Calculated properties

At the GW (G₀W₀@PBE) level, rhombohedral KNbO3 in R3m (at 2 GPa) shows a calculated direct gap Eg,dir of 4.168 eV.
According to DFT-HSE06, the lead strontium titanium oxide PbSrTi₂O₆ in P6̄m2 has a calculated direct gap Eg,dir of 3.121 eV.
According to HSE06@PBE, ordered In₀.₅Ga₀.₅Se in P6̄m2 ((0001) in-plane biaxial strain of -1.6%) has a calculated direct gap Eg,dir of 1.595 eV.
According to DFT-PBEsol, a two-dimensional crystal of GeBrI has a calculated direct gap Eg,dir of 2.703 eV.
According to DFT-PBEsol, low quartz (silica) ((0001) in-plane biaxial strain of -2.4%) has a calculated direct gap Eg,dir of 6.060 eV. In the lab, unstrained SiO2 (P42/mnm) shows an optical gap of 8.75 eV (single crystal, 290 K, optical absorption threshold).
At the r2SCAN+D3(BJ) level, ordered CdSe₀.₇₅Te₀.₂₅ in P3m1 shows a calculated direct gap Eg,dir of 0.506 eV.
At the GW (G₀W₀@LDA) level, zinc-blende silicon carbide ([001] axis strained uniaxially by -1%) shows a calculated direct gap Eg,dir of 5.704 eV. As measured, unstrained SiC (cubic, F-43m) has a smallest direct gap of 6.0 eV (300 K).
According to DFT-r2SCAN, the tantalum vanadium oxide TaVO₅ in I4mm (lattice fixed to that of TaNbO₅) has a calculated direct gap Eg,dir of 0.270 eV.
According to HSE06@PBE, zinc-blende ZnS in F4̄3m (under 6 GPa) has a calculated direct gap Eg,dir of 3.533 eV. Experiment gives ZnS (β, F-43m) at ambient pressure a band gap of 3.6 eV (0 K).
At the DFT-PBEsol level, CdCl2 in R-3m shows a calculated direct gap Eg,dir of 3.487 eV. As measured, it has a band gap of 6.4 eV (single crystal, near-normal-incidence reflectance).
According to HSE06@PBE, ordered GaP₀.₅As₀.₅ in Pmn2₁ (+2.4% axial strain along [010] at fixed cross-section) has a calculated direct gap Eg,dir of 1.688 eV. Experiment gives GaP0.5As0.5 (alloy, F-43m) a smallest direct gap of 2.04 eV (polycrystal, 1e+17 carriers per cm³, 300 K, electroreflectance).
At the HSE06@PBE level, CsNaF2 in R-3m shows a calculated direct gap Eg,dir of 7.525 eV.